{"formula": "Nb4RuAlC2", "sg": "P-3m1", "xc": "DFT-LDA", "D(E) averaged from about 0.4 eV below to about 0.4 eV above EF [states/eV per atom]": 0.485}
{"formula": "Co2Pt2GeSi3", "sg": "Pm", "xc": "DFT (PBE)", "heat of formation [eV per atom]": -0.5}
{"formula": "Ti2TaVSi4", "sg": "Pmmm", "case": "-1.5% uniaxial strain along [010]", "xc": "r2SCAN meta-GGA", "d_max from Ta to its first coordination shell [Å]": 2.894, "mean lateral strain ε_lat [%]": 0.337}
{"formula": "YAlGa4N6", "sg": "Cm", "xc": "DFT (PBEsol)", "CBM effective mass [m_0]": 0.23}
{"formula": "Ba2CaTeO6", "sg": "Fm-3m", "case": "at 3 GPa", "xc": "r2SCAN+SOC", "cell volume per atom [Å³ per atom]": 15}
{"formula": "Pb2ZrTiO6", "sg": "Pmm2", "case": "-1% biaxial strain in the (001) plane", "xc": "LDA+U", "remark": "doubtful", "hole effective mass (harmonic mean over directions) [m_0]": 0.526}
{"formula": "TiWRu2", "sg": "P4/mmm", "xc": "DFT (PBE)", "heat of formation [eV per atom]": -0.3}
{"formula": "TiWN2", "sg": "P-6m2", "case": "at 4 GPa", "xc": "DFT-LDA", "D(E) averaged from about 0.2 eV below to about 0.2 eV above EF [states/eV per atom]": 0.454, "average band velocity magnitude at EF [10⁵ m/s]": 2.328}
{"formula": "SiO2", "sg": "P6_322", "case": "+1.2% biaxial strain in the (10-10) plane", "xc": "DFT (PBE)", "calculated Eg (direct) [eV]": 5.434, "experiment": "unstrained SiO2 (P42/mnm): optical gap = 8.75 eV (single crystal, 290 K, optical absorption threshold)"}
{"formula": "SnC", "sg": "P6_3mc", "case": "+1.5% shear strain between [1-100] and [11-20]", "xc": "DFT (PBEsol)", "CBM effective mass [m_0]": 0.08}
{"formula": "Si2GeN4", "sg": "P2_1/m", "case": "+2.4% biaxial strain in the (100) plane, other dimensions held", "xc": "HSE06@PBE", "calculated electronic band gap [eV]": 4.6}
{"formula": "WMoS4", "sg": "P-6m2", "xc": "PBE+D3(BJ)", "CBM effective mass [m_0]": 0.55}
{"formula": "Fe3Co4Ni", "sg": "Amm2", "xc": "SevenNet-l3i5 (machine-learned potential)", "cell volume per atom [Å³ per atom]": 11}
{"formula": "Pb6S3Se2Te", "sg": "P4/mmm", "case": "at 2 GPa", "xc": "PET-OMAD-S (machine-learned potential)", "cell volume per atom [Å³ per atom]": 27}
{"formula": "GeS2", "sg": "I-42d", "xc": "PET-OMat-S+D3(BJ) (machine-learned potential)", "remark": "doubtful: it relaxed to a cell whose proportions differ from the given one's by over 8%; without LO-TO splitting", "highest-frequency Γ mode without LO–TO splitting [cm⁻¹]": 393}
{"formula": "L10 PtV", "xc": "DFT (PBEsol)", "D(E) averaged from about 0.4 eV below to about 0.4 eV above EF [states/eV per atom]": 0.825}
{"formula": "NbTaC2", "sg": "P4/mmm", "case": "on the lattice of HfTaC2", "xc": "r2SCAN meta-GGA", "remark": "without LO-TO splitting", "highest-frequency Γ mode without LO–TO splitting [cm⁻¹]": 557}
{"formula": "Nb2Se3Te", "sg": "P-6m2", "case": "P3m1 order with 15% unlike pairs", "xc": "DFT (PBEsol)", "remark": "doubtful: it includes the strain energy of another functional's geometry", "heat of formation [eV per atom]": -0.8}
{"formula": "HgMnS2", "sg": "P3m1", "xc": "DFT-LDA", "remark": "not the ground state; without LO-TO splitting", "highest-frequency Γ mode without LO–TO splitting [cm⁻¹]": 312}
{"formula": "Pd4InBi", "sg": "P-6m2", "case": "at 8 GPa", "xc": "DFT (PBE)", "cell length a [Å]": 4.590, "cell length c [Å]": 5.611, "ρ_calc [g/cc]": 12.16, "mean nearest-neighbour distance [Å]": 2.686, "d_avg (Pd site to first-shell neighbours) [Å]": 2.926}
{"formula": "NbZr3O8", "sg": "Pmm2", "xc": "SCAN", "remark": "doubtful", "D(E) averaged from about 0.4 eV below to about 0.4 eV above EF [states/eV per atom]": 0.305}
{"formula": "AlGaF6", "sg": "R-3", "case": "+2.25% biaxial strain in the (0001) plane", "xc": "HSE06@PBE", "calculated Eg (direct) [eV]": 7.910}
{"formula": "Ga2AlSb3", "sg": "I-4m2", "xc": "PBE0@PBE", "calculated electronic band gap [eV]": 1.6}
{"formula": "Na2FeO3", "sg": "Cmc2_1", "case": "+1% biaxial strain in the (001) plane", "xc": "PW91", "calculated Eg (direct) [eV]": 0.344}